{"compound": "Cu₂GeTeS₂", "space_group": "Cc", "method": "r2SCAN+rVV10", "mass density [g/cc]": 5.26, "energy above the convex hull of competing phases [meV per atom]": 63, "cohesive energy (E_coh) [eV/atom]": 3.76}
{"compound": "BiAgCa", "space_group": "P6₃mc", "method": "r2SCAN", "remark": "another defect is cheaper", "formation energy E_f of the most favorable swap defect between two different elements [eV]": 1.60}
{"compound": "Sr2AlNbO6", "space_group": "Fm-3m", "system": "(100) surface", "method": "r2SCAN+rVV10", "χ (semilocal DFT) [eV]": 1.77, "semi-local DFT ionization potential (IP) [eV]": 5.26}
{"compound": "(121) Fe₄ScSi₂ surface", "space_group": "Pnnm", "method": "r2SCAN", "work function φ [eV]": 4.2}
{"compound": "(102) stannite SnHgCu₂Te₄ surface", "method": "r2SCAN", "adsorption energy of NH₃ calculated with the r²SCAN functional [eV]": -1.05}
{"compound": "Sn₇ZnBa₈O₁₆", "space_group": "Cm", "method": "r2SCANh", "volume per atom [Å^3/atom]": 20}
{"compound": "SnNa₃Sb₃", "space_group": "Cm", "method": "r2SCAN+rVV10", "formation energy per atom [eV/atom]": -0.4}
{"compound": "NiY₂Tb", "space_group": "Pnma", "method": "r2SCAN", "bulk elastic modulus [GPa]": 52}
{"compound": "VPtO₄", "space_group": "Cmmm", "method": "r2SCAN+U", "shear modulus [GPa]": 113, "E [GPa]": 296}
{"compound": "Ga₂CuLi₂", "space_group": "R3̄m", "system": "neutral vacancy on the Li sublattice", "method": "r2SCAN with the RPA's correction", "RPA-corrected vacancy formation energy of the least electronegative element [eV]": 0.45}
{"compound": "(0001) Al₂HgSe₂ surface", "space_group": "R3̄m", "method": "band alignment in G0W0 (on r2SCAN's bands)", "remark": "from the mean of two faces 0.3 eV apart", "E_vac − E_VBM at the G0W0 level [eV]": 6.67, "E_vac − E_CBM (G_0W_0) [eV]": 4.15, "hole barrier height Φ_h from GaAs (G0W0, most stable facet) [eV]": 0.93, "limiting band-offset barrier for carriers from GaAs (G₀W₀) [eV]": 0.01, "G0W0 conduction band offset relative to GaAs for the most stable surface [eV]": 0.01}
{"compound": "Co20Al3B6", "space_group": "Fm-3m", "method": "r2SCAN, for its lowest face", "E_surf [J m⁻²]": 2.28, "electron work function [eV]": 4.98}
{"compound": "HoRh", "space_group": "Pm-3m", "method": "r2SCAN", "root mean square Fermi velocity [10⁵ m/s]": 6.02, "a-axis plasma frequency [eV]": 4.60, "plasma energy along the b direction [eV]": 4.60, "plasma frequency for light polarized along c [eV]": 4.60}
{"compound": "yellow-phase CsSnI3", "space_group": "Pnma", "method": "HSE06+D3", "volume per atom [Å^3/atom]": 42, "measured": "volume 43.59 Å³/atom (300 K, diffraction)"}
{"compound": "ZrK₂Te₃", "space_group": "P2₁/c", "method": "r2SCAN+rVV10", "computed E_gap [eV]": 0.5}
{"compound": "VCrCuS₄", "space_group": "Imma", "method": "r2SCAN", "formation energy per atom [eV/atom]": -0.9}
{"compound": "NiGd₂BaO₅", "space_group": "Immm", "method": "r2SCAN+U", "computed direct band gap [eV]": 2.85}
{"compound": "(101̄0) SnNi₂ surface", "space_group": "P6₃/mmc", "system": "spin-paired calculation", "method": "r2SCAN", "remark": "perhaps lowered by a distortion", "surface energy [J m⁻²]": 1.3}
{"compound": "Pt4Si", "space_group": "P4/nmm", "system": "(001) surface", "method": "the study of adsorption in the RPA (on RPBE's orbitals and structures)", "ΔE_RPA(top − best non-top site) for CO [eV]": 0.34}
{"compound": "KCd(OCN)3", "space_group": "Pnma", "method": "HSE06", "computed E_gap [eV]": 5.8}
{"compound": "orthorhombic TiY₂O₅", "space_group": "Pnma", "method": "G0W0 with the Bethe-Salpeter equation (from r2SCAN)", "G0W0-BSE energy of the first direct exciton [eV]": 4.95, "computed exciton binding energy E_b accounted for in the optical band gap [eV]": 1.03}
{"compound": "AlIr₂Y₂", "space_group": "Immm", "method": "LDA", "shear modulus [GPa]": 46, "E [GPa]": 124}
{"compound": "wurtzite cadmium(II) telluride", "space_group": "P6₃mc", "system": "Ag replacing Cd", "method": "derived from HSE06, and from the study of a defect (r2SCAN+rVV10, against HSE06's band edges)", "E_f(ionized Ag, E_F = E_VBM) [eV]": 1.07}
{"compound": "InBiO₄", "space_group": "Cmmm", "method": "r2SCAN (on a learned potential's structures, which DFT didn't relax again where its forces were small, with any size correction from that potential's own relaxations)", "remark": "here with no correction for the supercell's size", "copper interstitial migration energy along the most favorable pathway [eV]": 0.124}